Computed values

We ran r²SCAN on a molybdenum atom occupying a vanadium lattice site in AlV₄Se₈ (F4̄3m, No. 216) (sublattice concentration 1/8) (remark: doubtful: the cells may be in different spin or electronic states, so their differences needn't come from the stated change) and found that its substitution energy is 0.42 eV.

We ran r²SCAN on Mo₂Nb₂S₇Se (P3m1, No. 156) and found that its density of states N(E) averaged over approximately E_F ± 0.4 eV is 0.353 states/eV per atom.

We ran r²SCAN on the (10-11) surface of CaZn2Sb2 (P-3m1) (6.8 Å film) and found that its computed band gap is 0.83 eV. As measured, bulk CaZn2Sb2 (P-3m1) has a band gap of 0.26 eV (polycrystal, thermal gap from the Seebeck maximum).

When cinnabar-type HgSe is calculated with rVV10, the computed maximum bandgap in the neighbourhood of the Fermi energy is 0.627 eV and the computed gap between the highest occupied and lowest unoccupied levels is 0.627 eV. Measurements on HgSe (F-43m) find a band gap of 0.0 eV (zero-gap material).

We ran DD-r2SCANH on AsSBr (P2₁/m, No. 11) and found that its computed band gap is 2.12 eV. In experiments on AsSBr (phase not stated), the optical gap is 2.67 eV (absorption edge).

We ran HSE on the (010) surface plane of ZnRhCa (Pnma, No. 62) (slab thickness = 8.7 Å) and found that its density of states N(E) averaged over approximately E_F ± 0.2 eV is 0.300 states/eV per atom.

We ran r²SCAN on the (010) surface plane of TiPbO₃ (C2/m, No. 12) (slab thickness = 5.7 Å) and found that its CBM depth below vacuum is 2.73 eV.

When IrZrSi (Pnma, No. 62) is calculated with SevenNet-0 (machine-learned potential), the bulk modulus B_0 is 183 GPa.

When the (110) surface of VW8 (I4/mmm) (13.3 Å film) is calculated with GGA-PBEsol, the computed band gap is 0.00 eV.

When Mn₄Pd₃Co₂ (C2/m, No. 12) is calculated with PBEsol+DMFT, the computed band gap is 0.00 eV.

We ran PET-OMat-S (machine-learned potential) on Bi₄CaSrBa₂Li₄ (C2/m, No. 12) and found that its volume is 30.8 Å3/atom.

When Mo5WAl8 (Amm2) is calculated with r²SCAN, the density is 6.860 g cm⁻³, the average nearest-neighbor distance is 2.685 Å, the cell length a is 4.532 Å, the b is 4.532 Å, the c is 20.73 Å and the average bond length from W to its 14 closest atoms is 2.878 Å.

When the (112̄0) surface plane of SnPbTe₂ (R3̄m, No. 166) (slab thickness = 6.7 Å) is calculated with SCAN, the work function is 4.34 eV.

When Zn₂MgSrSi₂ (C2/m, No. 12) is calculated with GGA-PBEsol, the c is 7.659 Å, the density is 4.239 g cm⁻³, the average nearest-neighbor distance is 2.632 Å and the average bond length from Zn to its 3 closest atoms is 2.440 Å.

We ran GGA-PBEsol on CaTl2PbBr6 (R3) (remark: doubtful) and found that its CBM effective mass is 1.12 m0.

When the (101̄0) surface plane of V₃Ag₂S₆Te (P6̄2m, No. 189) (slab thickness = 9.4 Å) is calculated with r²SCAN, the work function is 4.73 eV.

When the (11-20) surface of BaMgZn2Ga2 (P-3m1) (8.8 Å film) is calculated with HSE, the work function is 3.42 eV.

We ran HISS+SOC on the (001) surface plane of HfIn₂O₅ (Cmcm, No. 63) (slab thickness = 10.7 Å) and found that its ionization potential (IP) is 7.46 eV.

We ran DFT-LDA on the (112̄0) surface plane of Ba₂Li₂PSb (P6̄m2, No. 187) (slab thickness = 7.0 Å) (remark: doubtful: it includes the strain energy of another functional's geometry) and found that its specific surface energy is 0.77 J/m2.

We ran r²SCAN on Be substituting for Pt (site 3 of 3) in Pt3Al (P4/mbm) (1 in 24) and found that its density of states N(E) averaged over approximately E_F ± 0.4 eV is 0.469 states/eV per atom.

When the (100) surface plane of Sn₂GaIn₆ (C2/m, No. 12) (slab thickness = 6.2 Å) is calculated with optB88-vdW (remark: doubtful), the density of states N(E) averaged over approximately E_F ± 0.2 eV is 0.408 states/eV per atom.

We ran SCAN+rVV10 on Hf2Ta5C7 (R-3m) and found that its density of states N(E) averaged over approximately E_F ± 0.4 eV is 0.271 states/eV per atom.

When the (0001) surface of Rh2In3 (P-3m1) (16.4 Å film) is calculated with HSE, the computed band gap is 0.00 eV.

When the (010) surface plane of ZnBeTe₂ (Pna2₁, No. 33) (slab thickness = 12.4 Å) is calculated with HSE12 (remark: doubtful: it includes the strain energy of another functional's geometry), the specific surface energy is 0.31 J/m2.